First-principles data

In the lab, GaTe (P63/mmc) shows a smallest direct gap of 1.45 eV (film, optical transmission). OFR2 predicts that Sc incorporated on the Ga sublattice in hexagonal gallium telluride (1/16 substitution) has a calculated largest spacing between adjacent energy levels near the Fermi level of 0.437 eV and a calculated E_gap (HOMO-LUMO) of 0.437 eV.
MACE-MPA-0 (machine-learned potential) predicts that CoAl12 (Im-3) has a Voigt–Reuss–Hill shear modulus of 34.16 GPa, a modulus of elasticity (Hill average) of 89.90 GPa, an elastic constant C11 of 128.8 GPa, an elastic constant C12 of 57.83 GPa, an elastic constant C44 of 33.30 GPa and a Hill-averaged Poisson ratio of 0.316.
AM05 gives vanadium incorporated on the Ag sublattice in 3R-silver aluminate (1/7 substitution) (remark: doubtful: the moment doesn't fit the electron count, so bands are partly filled on this k-mesh) a M_tot per cell of 3.85 μB and a maximum atom-resolved spin moment of 2.477 μB.
DFT-LDA gives a sheet of Ca2In2S5 (P-3m1) (2 layers) a calculated bandgap energy of 0.55 eV.